According to hybrid DFT (HSE06), tetragonal LuZrTi2P2 [I4mm, no. 107] (-1.5% biaxial strain in the (001) plane) has a density of electronic states g(E) within roughly 0.2 eV on either side of the Fermi level of 0.436 states/eV per atom, an E(ε) − E(0) of 7.424 meV/atom and a mean in-plane normal stress in the tension-positive convention of -4.889 GPa.
According to hybrid DFT (HSE06), hexagonal ordered Y2In0.5Al0.5 [P-6m2, no. 187] (on the lattice of Sc4InAl) has a lowest ω_opt(Γ) (< 0 if imaginary) of 75.15 cm^-1.
According to DFT-PBEsol, tetragonal Ir [I4/mmm, no. 139] has a density of electronic states g(E) within roughly 0.2 eV on either side of the Fermi level of 1.173 states/eV per atom and a mean magnitude of the group velocity on the Fermi surface of 6.589 10⁵ m/s.
At the hybrid DFT (HSE06) level, tetragonal PtS [P42/mmc, no. 131] (+1.5% shear strain between [001] and [100]) shows a theoretical lowest direct bandgap of 1.765 eV. Experimentally, unstrained PtS (P42/mmc) has an optical gap of 0.8 eV (300 K, direct).
At the optB88-vdW level, HfFe5 [F-43m] (at 5 GPa) shows a magnetic moment of 1.62 μB per atom.
According to hybrid DFT (HSE06), tetragonal ordered SrSi0.5Ge0.5N2 [I-4, no. 82] has a theoretical band gap of 4.75 eV.
At the DFT (r2SCAN) level, rhombohedral NiSiO3 [R3c, no. 161] shows a mh* (harmonic average over directions) of 2.421 m0 and a largest local magnetic moment (spin contribution) of 1.656 μ_B.
At the vdW-DF-cx level, LiNbO3-type LiTaO3 shows a V/N of 10.6 Å3/atom. When LiTaO3 (R3c) is measured, the volume is 10.56 Å³/atom (diffraction).